{"formula": "PdNiInSn", "sg": "P4mm", "case": "uniaxially strained by -1.2% along [001]", "xc": "DFT (r2SCAN)", "volume [Å³ per atom]": 17.7}
{"formula": "Sc5Ag4Cd", "sg": "P4/mmm", "xc": "r²SCAN-L", "volume [Å³ per atom]": 20.5}
{"formula": "Y2ScInN4", "sg": "Pmmm", "xc": "DFT (PBEsol)", "volume [Å³ per atom]": 13.2}
{"formula": "Ca5Ga2As4", "sg": "Cmce", "xc": "DFT (r2SCAN)", "volume [Å³ per atom]": 29.4}
{"formula": "YTi2N3", "sg": "I4/mmm", "case": "(001) in-plane biaxial strain of +1%", "xc": "DFT (PBEsol)", "volume [Å³ per atom]": 11.2}
{"formula": "Y6Ru4ZnCd", "sg": "P4/mmm", "case": "at 1 GPa", "xc": "DFT (r2SCAN)", "volume [Å³ per atom]": 20.9}
{"formula": "Sc6Ni2Ga3Sn", "sg": "I4mm", "xc": "DFT (PBEsol)", "volume [Å³ per atom]": 17.8}
{"formula": "BiSc3O6", "sg": "R-3", "xc": "DFT (LDA)", "volume [Å³ per atom]": 13.1}
{"formula": "AuAsS4", "sg": "C2/c", "xc": "SevenNet-l3i5 (machine-learned potential)", "volume [Å³ per atom]": 25.8}
{"formula": "Cd2Mg5S4Se3", "sg": "R3m", "xc": "DFT (r2SCAN)", "volume [Å³ per atom]": 24.9}
{"formula": "Sr2Pb3O8", "sg": "C2/m", "xc": "hybrid DFT (HSE06)", "volume [Å³ per atom]": 16.3}
{"formula": "SrCa2CuSi2O8", "sg": "P-3m1", "xc": "DFT (r2SCAN)", "volume [Å³ per atom]": 12.0}
{"formula": "spinel zinc gallium oxide", "xc": "DFT (r2SCAN)", "volume [Å³ per atom]": 10.4}
{"formula": "Y8AsP3Sb4", "sg": "I4/mmm", "xc": "PET-OMat-S (machine-learned potential)", "volume [Å³ per atom]": 26.7}
{"formula": "Rb2SnClBr5", "sg": "I4mm", "xc": "rev-vdW-DF2", "volume [Å³ per atom]": 32.9}
{"formula": "CdRuNi2C", "sg": "P4/mmm", "case": "+3% uniaxial strain along [100]", "xc": "r²SCAN+rVV10", "volume [Å³ per atom]": 12.0}
{"formula": "orthorhombic AgCNS", "case": "uniaxially strained by -1% along [001]", "xc": "PET-MAD-S 1.6 (machine-learned potential)", "volume [Å³ per atom]": 20.1, "experiment": "unstrained AgCNS (Pnnm): volume = 20.16 Å³/atom (diffraction)"}
{"formula": "tetragonal pentamolybdenum trisilicide", "case": "P = 4 GPa", "xc": "DFT (r2SCAN)", "volume [Å³ per atom]": 14.0, "experiment": "Mo5Si3 (I4/mcm) at ambient pressure: volume = 14.17 Å³/atom (diffraction)"}
{"formula": "InAlCl6", "sg": "C2", "case": "uniaxially strained by +0.5% along [100]", "xc": "HSE06+D3", "volume [Å³ per atom]": 25.4}
{"formula": "LaAgIn2Al", "sg": "I-4m2", "xc": "BEEF-vdW", "volume [Å³ per atom]": 25.1}
{"formula": "RuNi2Al3", "sg": "P-3m1", "case": "-0.75% biaxial strain in the (11-20) plane", "xc": "DFT (r2SCAN)", "volume [Å³ per atom]": 12.2}
{"formula": "Ca2Ni6GaC", "sg": "R-3m", "xc": "DFT (PBEsol)", "volume [Å³ per atom]": 13.8}
{"formula": "Y5As", "sg": "R-3m", "xc": "DFT (PBEsol)", "volume [Å³ per atom]": 30.0}
{"formula": "PdPt4", "sg": "C2/m", "xc": "PET-OMat-S (machine-learned potential)", "volume [Å³ per atom]": 15.5}
{"formula": "Hf2SnO", "sg": "Fdd2", "case": "P = 6 GPa", "xc": "DFT (r2SCAN)", "volume [Å³ per atom]": 17.5}
{"formula": "C3H6Cl6Si3", "sg": "P-1", "case": "P = 0.5 GPa", "xc": "r²SCAN+D3(BJ)-ATM", "volume [Å³ per atom]": 16.1, "experiment": "C3H6Cl6Si3 (P-1) at ambient pressure: volume = 17.37 Å³/atom (293 K, diffraction)"}
{"formula": "La4SiSbTe2", "sg": "Imma", "xc": "SevenNet-0 (machine-learned potential)", "volume [Å³ per atom]": 33.7}
{"formula": "NiGaSe2", "sg": "P-4m2", "case": "P = 1.5 GPa", "xc": "DFT (r2SCAN)", "volume [Å³ per atom]": 20.4}
{"formula": "Bi2OS2", "sg": "P4/nmm", "case": "at 8 GPa", "xc": "CHGNet 0.3.0+D3(BJ) (machine-learned potential)", "volume [Å³ per atom]": 18.7}
{"formula": "TaPtNi2", "sg": "P4/mmm", "xc": "SevenNet-l3i5 (machine-learned potential)", "volume [Å³ per atom]": 13.6}
{"formula": "K5PtAgO2", "sg": "P4/mmm", "xc": "DFT (r2SCAN)", "volume [Å³ per atom]": 29.0}
{"formula": "Sc2IrAgAl4", "sg": "Amm2", "case": "(010) in-plane biaxial strain of -1%", "xc": "DFT (r2SCAN)", "volume [Å³ per atom]": 17.3}